DFT results

Calculations on a neutral Cs self-interstitial (Cs_i) in Cs3FH2 (#164) (calculated in a cell of 24 atoms) with RS-DDH yield a calculated width of the largest electronic gap close to EF of 4.104 eV, a net spin magnetic moment per cell of 1 μB and a maximum local spin moment of 0.029 μB.
Calculations on Cd replacing Mg (Cd_Mg) in rocksaline MgMoN2 (sublattice concentration 1/8) with HSE06 yield a calculated width of the largest electronic gap close to EF of 1.192 eV and a calculated energy gap between occupied and unoccupied states of 1.192 eV.
Calculations on chalcopyrite magnesium silicon phosphide with HISS yield a calculated width of the largest electronic gap close to EF of 2.301 eV and a calculated energy gap between occupied and unoccupied states of 2.301 eV. In the lab, it shows a band gap of 2.03 eV (chalcopyrite, 298 K, pseudodirect, E perpendicular to c, photoconductivity).
With HSE06, we obtain for the neutral O vacancy (V_O) (5-fold site) in Na4O5U (#87) (calculated in a cell of 40 atoms) a calculated width of the largest electronic gap close to EF of 1.611 eV, a calculated energy gap between occupied and unoccupied states of 0.851 eV, a net spin magnetic moment per cell of 2 μB and a maximum local spin moment of 0.993 μB.
With r2SCAN, we obtain for Bi substituting for Ge (9-fold site) in Ta4Pt5Ge5 (P1) (1 in 10) a calculated width of the largest electronic gap close to EF of 1.242 eV and a calculated energy gap between occupied and unoccupied states of 0.000 eV.
With HSE06, we obtain for a neutral O interstitial in Mg2Zn3S5 (I-4m2) (50-atom cell) a calculated width of the largest electronic gap close to EF of 3.562 eV and a calculated energy gap between occupied and unoccupied states of 3.562 eV.
Calculations on Se substituting for S in Ag2In2STe3 (C2) (1 in 4) with HSE06 yield a calculated width of the largest electronic gap close to EF of 1.016 eV and a calculated energy gap between occupied and unoccupied states of 1.016 eV.
Calculations on ScTaO4 (scandium tantalate) (#31) with rev-vdW-DF2 yield a calculated width of the largest electronic gap close to EF of 4.105 eV and a calculated energy gap between occupied and unoccupied states of 4.105 eV.
Calculations on a neutral Cu vacancy in CuSO3 (C2/m) (30-atom cell) with HSE03 yield a calculated width of the largest electronic gap close to EF of 2.211 eV, a calculated energy gap between occupied and unoccupied states of 0.594 eV, a net spin magnetic moment per cell of 1 μB and a maximum local spin moment of 0.732 μB.
With RS-DDH, we obtain for a neutral O interstitial in BaIn2O4 (Fd-3m) (28-atom cell) a calculated width of the largest electronic gap close to EF of 3.660 eV and a calculated energy gap between occupied and unoccupied states of 3.660 eV. Measurements on undoped BaIn2O4 (monoclinic, P21/c) find a band gap of 2.8 eV (powder, diffuse reflectance).
Calculations on Sr replacing Ba (Sr_Ba) (site 2 of 2) in Ba2SiTe4 (#11) (sublattice concentration 1/8) with DD-RSH-CAM+SOC yield a calculated width of the largest electronic gap close to EF of 1.889 eV and a calculated energy gap between occupied and unoccupied states of 1.889 eV.
With HSE06, we obtain for AsBiNiO5 (#2) a calculated width of the largest electronic gap close to EF of 4.289 eV, a calculated energy gap between occupied and unoccupied states of 4.289 eV and a maximum local spin moment of 1.762 μB.
With CAM-B3LYP, we obtain for Bi replacing S (Bi_S) (site 2 of 3) in Cd3S3Te4Zn4 (#160) (sublattice concentration 1/9) (remark: doubtful: the run may have ended in a false, metastable or unconverged electronic or spin state) a calculated width of the largest electronic gap close to EF of 1.462 eV, a net spin magnetic moment per cell of 0.000 μB and a maximum local spin moment of 0.044 μB.
Calculations on Nb replacing In (Nb_In) in InGaZnO4 (IGZO) (#160) (sublattice concentration 1/4) with HSE06 (remark: doubtful: the moment doesn't fit the electron count, so bands are partly filled on this k-mesh) yield a calculated width of the largest electronic gap close to EF of 3.128 eV, a calculated energy gap between occupied and unoccupied states of 0.000 eV, a net spin magnetic moment per cell of 1.75 μB and a maximum local spin moment of 1.311 μB. Experimentally, undoped InGaZnO4 (phase not stated) has a band gap of 3.4 eV.
Calculations on CdMgO6Zn4 (#143) with mTASK yield a calculated width of the largest electronic gap close to EF of 2.356 eV and a calculated energy gap between occupied and unoccupied states of 2.356 eV.
Calculations on neutral antisite P on the Pd sublattice (P_Pd) in P2PdRb2 (#63) (calculated in a cell of 30 atoms) with RS-DDH (remark: doubtful) yield a calculated width of the largest electronic gap close to EF of 0.797 eV.
Calculations on the neutral S vacancy (V_S) (2-fold site) in S2Sb2Se (#12) (calculated in a cell of 30 atoms) with HSEsol yield a calculated width of the largest electronic gap close to EF of 0.522 eV. Experiment gives S2Sb2Se (alloy, Pnma) a band gap of 1.42 eV (film, optical transmission).
Calculations on a neutral C-on-N antisite in HgZnC4N4S4 (P1) (28-atom cell) with GW (G₀W₀@r2SCAN) (remark: doubtful) yield a calculated width of the largest electronic gap close to EF of 2.334 eV.
Calculations on In substituting for Sr in Sr4GeS5 (I4) (1 in 16) with CAM-B3LYP (remark: doubtful: the cells may differ in a second way, such as a distortion that only some of them made, so their differences needn't come from the stated change) yield a calculated width of the largest electronic gap close to EF of 3.696 eV and a calculated energy gap between occupied and unoccupied states of 3.696 eV.
With r2SCAN+SOC, we obtain for Sn replacing Bi (Sn_Bi) in BiIrS (#198) (sublattice concentration 1/16) a calculated width of the largest electronic gap close to EF of 0.716 eV and a calculated energy gap between occupied and unoccupied states of 0.000 eV.
With rev-vdW-DF2, we obtain for neutral antisite Ge on the Se sublattice (Ge_Se) in ordered GeSe0.5Te0.5 (#160) (calculated in a cell of 28 atoms) a calculated width of the largest electronic gap close to EF of 0.308 eV and a calculated energy gap between occupied and unoccupied states of 0.000 eV.
Calculations on Sr substituting for Ba (10-fold site) in Ba2V3O9 (P21) (1 in 4) with HSE06 (remark: doubtful) yield a calculated width of the largest electronic gap close to EF of 2.881 eV.
Calculations on As substituting for Bi in Bi2Se3O10 (C2/c) (1 in 4) with r2SCAN yield a calculated width of the largest electronic gap close to EF of 4.088 eV and a calculated energy gap between occupied and unoccupied states of 4.088 eV.
With HSE06, we obtain for Cd replacing Na (Cd_Na) in AsF6NaRb2 (#225) (sublattice concentration 1/4) a calculated width of the largest electronic gap close to EF of 3.777 eV and a calculated energy gap between occupied and unoccupied states of 0.000 eV.
Calculations on a neutral H interstitial (H_i) in GaLa3MnS7 (#173) (calculated in a cell of 24 atoms) with HSE06 (remark: not the ground state) yield a calculated width of the largest electronic gap close to EF of 1.974 eV, a calculated energy gap between occupied and unoccupied states of 0.132 eV, a net spin magnetic moment per cell of 9 μB and a maximum local spin moment of 4.307 μB.
With HSE12, we obtain for a 2D form of Hf3SSe2Te3 a calculated width of the largest electronic gap close to EF of 0.346 eV and a calculated energy gap between occupied and unoccupied states of 0.346 eV.
With HSE06, we obtain for Bi replacing S (Bi_S) in chalcopyrite copper gallium sulfide (sublattice concentration 1/16) (remark: doubtful) a calculated width of the largest electronic gap close to EF of 0.702 eV. In experiments on undoped CuGaS2 (chalcopyrite, I-42d), the band gap is 2.49 eV (direct).
With HSE06, we obtain for Te replacing Sb (Te_Sb) (next to 3 Ga and 1 In) in Ga7InP6Sb2 (#6) (sublattice concentration 1/4) a calculated width of the largest electronic gap close to EF of 1.002 eV and a calculated energy gap between occupied and unoccupied states of 0.000 eV.
Calculations on the neutral Al vacancy (V_Al) (site 4 of 4) in Al4As7Ga4Sb (#8) (calculated in a cell of 32 atoms) with HSE06 (remark: doubtful: the moment doesn't fit the electron count, so bands are partly filled on this k-mesh) yield a calculated width of the largest electronic gap close to EF of 0.714 eV, a calculated energy gap between occupied and unoccupied states of 0.000 eV, a net spin magnetic moment per cell of 1.5 μB and a maximum local spin moment of 0.304 μB.
Calculations on As substituting for P (site 2 of 2) in Ga3NP2 (R3) (1 in 8) with PBE0 yield a calculated width of the largest electronic gap close to EF of 1.005 eV and a calculated energy gap between occupied and unoccupied states of 1.005 eV.
With GW (G₀W₀@r2SCAN), we obtain for Se replacing O (Se_O) (site 1 of 9) in calcium metasilicate-walstromite (sublattice concentration 1/36) a calculated width of the largest electronic gap close to EF of 6.226 eV and a calculated energy gap between occupied and unoccupied states of 6.226 eV.
Calculations on Cu replacing Ga (Cu_Ga) (4-fold site) in beta-gallium oxide (#12) (sublattice concentration 1/12) with DD-r2SCANH yield a calculated width of the largest electronic gap close to EF of 3.157 eV, a calculated energy gap between occupied and unoccupied states of 3.157 eV, a net spin magnetic moment per cell of 2 μB and a maximum local spin moment of 1.138 μB. Experimentally, undoped Ga2O3 (C2/m) has a band gap of 4.9 eV (direct).